First-principles data

* ScInAl2O6 in R3: SevenNet-0 (machine-learned potential) volume 10 Å³/atom
* (010)-oriented CsPbBr3 surface in Pnma, thickness t = 6.7 Å: DFT-LDA ionization potential 6.0 eV [observed: CsPbBr3 (perovskite, Pnma): ionisation energy 5.5 eV (film, ultraviolet photoelectron spectroscopy)]
* Ba2NbRuO6 in Fm-3m, Ba-site Y (Y_{Ba}), substitution level 1/8: r2SCAN meta-GGA (remark: doubtful: it includes the strain energy of another functional's geometry) substitution energy -0.1 eV
* MgTiO3, (0001)-cut slab, ~9 Å thick, outermost Mg replaced by Sr: HSE03 theoretical smallest direct gap 3.261 eV
* TiVO3 in R3c, neutral antisite Ti on the vanadium sublattice (Ti_{V}), calculated in a cell of 40 atoms: r2SCAN meta-GGA (remark: not the ground state) mean outward shift of the defect site's first shell of neighbours -0.031 Å, largest shift of a host atom 0.040 Å
* Mg3ZnHg2O6 in C2: mBJ theoretical band gap 1.7 eV
* SnGe2O6 in C2/c, (001) surface, 7.9 Å film: r2SCAN meta-GGA mean distance to the nearest neighbour 1.802 Å, distance between the film's outermost nuclei 6.920 Å, shortest distance between two atoms 1.727 Å
* LiCd, (111)-cut slab, ~8 Å thick, outermost Cd replaced by In: DFT (PBEsol) density of states within about 0.2 eV of the Fermi level 0.434 states/eV per atom
* FeB4 in Pnnm: DFT (PBE) volume 7 Å³/atom [observed: volume 7.28 Å³/atom (diffraction)]
* tetragonal SnP: DFT (PBE) density of states within about 0.2 eV of the Fermi level 0.263 states/eV per atom, mean Fermi velocity 12.97 10⁵ m/s
* hieratite (K2SiF6), (110) facet, thickness t = 8.6 Å: DFT-LDA ionization potential 8.4 eV
* Cs4Sb3AsP2 in Cm: HSE06@PBE theoretical band gap 0.9 eV
* cubic K3Sb: HSE06 hybrid DFT theoretical widest gap near the Fermi level 1.519 eV, theoretical gap between filled and empty levels 1.519 eV [observed: band gap 1.4 eV (cubic, p-type photocathode)]
* SnSi7 in P-43m: BLYP volume 23 Å³/atom
* VMo3Co4Si4 in P-43m: AM05 largest spin moment on one atom 0.491 μB
* (100)-oriented GeSiO4 surface in P-421m, thickness t = 6.5 Å: DFT (PBE) surface energy 0.9 J/m2